Calculated properties

With r²SCAN+rVV10, we obtain for BiAsS3 in P21, monoclinic a calculated smallest direct band-gap energy E_g,dir of 1.61 eV. Calculations on BaSO4 in Pnma with HSE yield a calculated smallest direct band-gap energy E_g,dir of 8.18 eV and a calculated band gap including spin-orbit coupling of 8.13 eV. With HSE, we obtain for FeInMoO6 in P21 a calculated smallest direct band-gap energy E_g,dir of 3.04 eV and a density of 5.15 g/cm3. Calculations on Li3WO4(OH) in Cc, monoclinic with HSE yield a calculated smallest direct band-gap energy E_g,dir of 4.40 eV and a calculated band gap including spin-orbit coupling of 4.28 eV. Calculations on the mercury thorium selenide Hg4ThSe7 in C2, monoclinic with r²SCAN+rVV10 yield a calculated smallest direct band-gap energy E_g,dir of 1.67 eV. Experimentally, YN (Fm-3m) has a smallest direct gap of 1.45 eV (powder, optical absorption edge). Calculations on B1 YN with HSE yield a calculated smallest direct band-gap energy E_g,dir of 1.56 eV. Experimentally, LaCoO3 (R-3c) has a band gap of 0.3 eV. Experimentally, LaCoO3 (perovskite, R-3c) has a density of 7.3 g/cm³ (from unit-cell volume). Calculations on the lanthanum cobalt oxide LaCoO3 in P-1, triclinic with r²SCANh yield a calculated smallest direct band-gap energy E_g,dir of 1.94 eV, a density of 7.20 g/cm3 and a decomposition energy ΔE_d (compound minus competing phases) of -34 meV per atom. Calculations on the strontium zinc oxide SrZn3O4 in P3121, trigonal with r²SCAN yield a calculated smallest direct band-gap energy E_g,dir of 1.88 eV. With HSE, we obtain for Pb2TiReO6 in C2/m a calculated smallest direct band-gap energy E_g,dir of 1.60 eV. In the lab, Al4GeO8 (phase not stated) shows a density of 3.63 g/cm³. Calculations on Al4GeO8 in C2/m, monoclinic with HSE yield a calculated smallest direct band-gap energy E_g,dir of 6.05 eV, a density of 4.00 g/cm3 and a decomposition energy ΔE_d (compound minus competing phases) of 13 meV per atom. With r²SCAN+U, we obtain for NiO(OH) in Cm, monoclinic a calculated smallest direct band-gap energy E_g,dir of 0.63 eV. Calculations on Y3MoN5 in Pnma with HSE yield a calculated smallest direct band-gap energy E_g,dir of 2.29 eV and a density of 5.29 g/cm3. Calculations on Sr5P2O2 in Ima2, orthorhombic with r²SCAN+rVV10 yield a calculated smallest direct band-gap energy E_g,dir of 1.74 eV. With r²SCAN+rVV10, we obtain for the hafnium titanium oxide HfTi2O6 in P21/c, monoclinic a calculated smallest direct band-gap energy E_g,dir of 2.66 eV. With HSE, we obtain for MgMnGeTe3 in Pmn21, orthorhombic a calculated smallest direct band-gap energy E_g,dir of 1.09 eV and a calculated band gap including spin-orbit coupling of 0.53 eV. With HSE, we obtain for BaWSe4 in Pnma a calculated smallest direct band-gap energy E_g,dir of 1.60 eV. Calculations on the cobalt tin fluoride CoSnF7 in Imma, orthorhombic with r²SCAN+U+rVV10 yield a calculated smallest direct band-gap energy E_g,dir of 2.06 eV. With HSE, we obtain for Mg2Si3Te6S2 in C2, monoclinic a calculated smallest direct band-gap energy E_g,dir of 2.35 eV and a calculated band gap including spin-orbit coupling of 2.25 eV. With r²SCAN, we obtain for BaSrZrO4 in P21/c a calculated smallest direct band-gap energy E_g,dir of 4.04 eV. Calculations on the barium nickel aluminum nitride Ba2NiAlN3 in Pbca, orthorhombic with r²SCAN yield a calculated smallest direct band-gap energy E_g,dir of 1.19 eV. Calculations on Ga2(CN2)3 in R-3c, rhombohedral with r²SCAN+rVV10 yield a calculated smallest direct band-gap energy E_g,dir of 2.31 eV. With HSE, we obtain for the strontium cadmium arsenide Sr2CdAs2 in Cmc21, orthorhombic a calculated smallest direct band-gap energy E_g,dir of 1.25 eV. Calculations on Li3GeS2 in P-3m1, trigonal with r²SCAN yield a calculated smallest direct band-gap energy E_g,dir of 0.36 eV. Calculations on Ag2CdAt4 in I-42m, tetragonal with HSE yield a calculated smallest direct band-gap energy E_g,dir of 1.79 eV and a calculated band gap including spin-orbit coupling of 0.88 eV. Calculations on the sodium gallium hydride NaGaH4 in I41/a, tetragonal with HSE yield a calculated smallest direct band-gap energy E_g,dir of 5.18 eV. Calculations on Ba3SbI3 in Pm-3m with HSEsol yield a calculated smallest direct band-gap energy E_g,dir of 1.28 eV, a calculated band gap including spin-orbit coupling of 1.11 eV, a density of 4.55 g/cm3 and a decomposition energy ΔE_d (compound minus competing phases) of 13 meV per atom. Calculations on the cesium nickel iron oxide Cs5Ni2Fe3O10 in I-42d, tetragonal with r²SCAN+U yield a calculated smallest direct band-gap energy E_g,dir of 1.93 eV and a calculated band gap including spin-orbit coupling of 1.87 eV. With r²SCAN+rVV10, we obtain for Ga2SiTe5 in Cmc21 a calculated smallest direct band-gap energy E_g,dir of 0.85 eV. Calculations on ZrI2Br in C2/m, monoclinic with HSE yield a calculated smallest direct band-gap energy E_g,dir of 1.27 eV and a calculated band gap including spin-orbit coupling of 1.05 eV. With HSE, we obtain for Fe3GaO6 in R3 a calculated smallest direct band-gap energy E_g,dir of 3.54 eV, a density of 5.55 g/cm3 and a decomposition energy ΔE_d (compound minus competing phases) of 27 meV per atom. With r²SCAN+rVV10, we obtain for SmPtGeBr7 in Cmc21, orthorhombic (remark: 4f levels left out) a calculated smallest direct band-gap energy E_g,dir of 1.50 eV. With HSE, we obtain for InAl3O6 in Pnma a calculated smallest direct band-gap energy E_g,dir of 4.93 eV and a density of 4.62 g/cm3.